First-principles data

| compound | symmetry | system | measured | theory | remark | θ_D from the mean sound velocity [K] |
|---|---|---|---|---|---|---|
| Na2ZrTeO6 | No. 148 | - | - | DFT (PBEsol) | doubtful | 555.2 |
| SrPtTeO6 | No. 149 | - | - | DFT (r2SCAN) | - | 370.7 |
| Cu2AuIn | P4/mmm | - | - | DFT (PBEsol) | - | 239.2 |
| MnNiSn | Cmcm | - | - | PET-OMat-S (machine-learned potential) | - | 236.4 |
| La3Ru2Si3 | C2/m | - | - | DFT (PBEsol) | - | 276.8 |
| Mg2Al | No. 63 | - | - | DFT (PBEsol) | - | 338.8 |
| Ca3SbBrCl2 | No. 123 | - | - | BEEF-vdW | - | 275.2 |
| Li2ThAs2 | P-3m1 | - | - | DFT (PBEsol) | - | 287.5 |
| GaAl3P3Bi | No. 160 | - | - | DFT (r2SCAN) | - | 380.0 |
| seifertite (SiO2) | No. 60 | - | SiO2 (P3121): Debye temperature 567 K (from elastic constants, from Voigt-Reuss-Hill speeds of measured elastic constants) | DFT (PBEsol) | - | 1191 |
| ordered Mg0.6Hg0.4Te | No. 119 | - | - | DFT (PBEsol) | - | 156.8 |
| Pt3Cu3Ga2 | No. 47 | - | - | DFT (r2SCAN) | - | 312.3 |
| ordered In2CS0.5Se0.5 | No. 82 | - | - | SOGGA | - | 297.8 |
| Ga4NPAs2 | P-4m2 | - | - | DFT (r2SCAN) | - | 409.2 |
| Ti3ZrBi2P2 | P-3m1 | P3m1 order with 4% unlike pairs | - | DFT (PBEsol) | - | 351.7 |
| Ga2B2As3Sb | No. 156 | - | - | hybrid DFT (HSE06) | - | 360.3 |